Computed values

According to r²SCAN, SrGa2Sn3 (Pmc21) has a V/N of 27.7 Å³ per atom.
According to r2SCAN+U, CuO (Pbcm) has a V/N of 10.1 Å³ per atom. Experiment gives CuO (C2/c) a volume of 9.85 Å³/atom (diffraction).
At the r²SCAN level, the (001) facet of HfTa2CoB3 (Cmcm) shows a specific surface energy of 3.02 J m-2.
According to LDA, CsCl-type RuSi has a V/N of 12.1 Å³ per atom.
According to HSE, CaMnBeP2 (P4/nmm) has a calculated bandgap of 1.02 eV.
At the r²SCAN level, LaFe4Si2 (R-3m) shows a total magnetic moment per atom of 1.30 μB per atom.
At the r2SCAN+U+rVV10 level, SnV2O5 (Pmmn) shows a heat of formation of -2.18 eV/atom.
At the r2SCAN+rVV10 level, WNi3P4 (P-6m2) shows a heat of formation of -0.47 eV/atom.
At the PBEsol against the same mixture relaxed again level, Li3WO4(OH) (P-1) (compare: mixture) shows a formation energy with respect to competing phases (PBEsol) of 26 meV atom⁻¹.
According to r²SCAN, IrV2O6 (P42/mnm) has a heat of formation of -2.06 eV/atom.
At the r²SCAN level, Ca3O2 (P-3m1) shows a V/N of 18.1 Å³ per atom.
According to r²SCAN, La2PrScSe6 (P21/c) (nonmagnetic calculation) has a density ρ of 5.49 g/cm³.
At the r²SCAN level, the (0001) facet of LiNbO3-type FeInO3 (remark: may be polar) shows a specific surface energy of 1.32 J m-2.
According to AFQMC on cohesion (with the RPA's size correction), Ge2TeO6 (P-31m) has an auxiliary-field QMC cohesive energy E_coh of 4.45 eV/atom and a fraction of the cohesive energy due to electron correlation of 55 %.
At the r²SCAN level, VGaSi2 (P-1) (remark: the magnetic order is undecided) shows a max. atomic moment of 0.05 μ_B, a μ_0M_s of 0.01 T, an absolute value of the spin polarization at EF of 2 % and an E(lowest non-FM order) − E(FM) of 0.0 meV per magnetic atom.
According to r²SCAN, SrCu2Sn2Bi4 (P21/m) has a density ρ of 8.40 g/cm³, an energy relative to the most stable decomposition products of 50 meV atom⁻¹, an atomisation energy per atom of 2.99 eV/atom and a density of states at the Fermi level of 0.24 per eV per atom.
At the r2SCAN+U+rVV10 level, BiNi2TiO6 (P31c) shows a max. atomic moment of 1.70 μ_B, a μ_0M_s of 0.00 T and an E(lowest non-FM order) − E(FM) of -25.2 meV per magnetic atom.
At the the learned potential PET-MAD, at its own relaxed structure and not DFT's level, GeNb2O5 (P-1) shows an equilibrium volume predicted by a machine-learned interatomic potential of 15.24 Å³ per atom.
At the r2SCAN+DMFT at 600 K with a fixed double counting, paramagnetic level, Fe3Ru4Al8 (R-3m) (double counting: fixed, bands: r2scan, kelvin: 600) shows a calculated paramagnetic-phase band gap from dynamical mean-field theory of 0.0 eV, a largest long-lived local moment of the paramagnet along a single axis from dynamical mean-field theory of 1.09 μ_B and a largest equal-time local moment along one axis in DMFT of 1.91 μ_B.
At the r2SCAN+rVV10 level, BiPtGaSe4 (C2/m) (nonmagnetic calculation) shows a density ρ of 7.64 g/cm³ and an atomisation energy per atom of 3.69 eV/atom.
At the r²SCAN level, SrGePN3 (P21/c) shows a density ρ of 4.62 g/cm³, an energy relative to the most stable decomposition products of 144 meV atom⁻¹ and an atomisation energy per atom of 4.64 eV/atom.
At the PBEsol+DMFT at 600 K with a fixed double counting, paramagnetic level, V5CoGa4 (P4/m) (double counting: fixed, bands: pbesol, kelvin: 600) shows a calculated paramagnetic-phase band gap from dynamical mean-field theory of 0.0 eV, an effective mass enhancement from dynamical mean-field theory of 1.61, a DMFT Sommerfeld coefficient per mole of formula units of 35.5 mJ/(mol K²), a largest long-lived local moment of the paramagnet along a single axis from dynamical mean-field theory of 0.67 μ_B and a largest equal-time local moment along one axis in DMFT of 1.91 μ_B.
At the r²SCAN level, K3MnGa2O6(OH)4 (P1) shows a V/N of 14.3 Å³ per atom.
According to r²SCAN, Rh2NbAl (P4/mmm) has a calculated bandgap of 0.00 eV.
According to r²SCAN, Th3Os2Ga2 (Immm) has a heat of formation of -0.47 eV/atom.
According to r²SCAN, Re2MnB2 (P-3m1) has a calculated bandgap of 0.00 eV.
At the r²SCAN level, the (310) surface of Fe4Ir (I4/m) shows a work function Φ of 4.89 eV.
At the r²SCAN level, Ba3NiTe4 (Cmcm) (remark: the magnetic order is undecided) shows a max. atomic moment of 0.30 μ_B, a μ_0M_s of 0.01 T, an absolute value of the spin polarization at EF of 3 % and an E(lowest non-FM order) − E(FM) of 0.0 meV per magnetic atom.
At the r²SCAN level, TiTa2AgZnSn2Ge (Pmm2) shows a total magnetic moment per atom of 0.00 μB per atom.
At the r2SCAN+rVV10 level, VMoO5 (Pmn21) shows a heat of formation of -2.31 eV/atom.
According to r²SCAN, the (112) facet of Nb2Mn (I4/mmm) (nonmagnetic calculation) has a specific surface energy of 2.69 J m-2.
At the r²SCAN level, RbCuHfS3 (Cmcm) shows a shear modulus of 30 GPa and a Young's modulus of 73 GPa.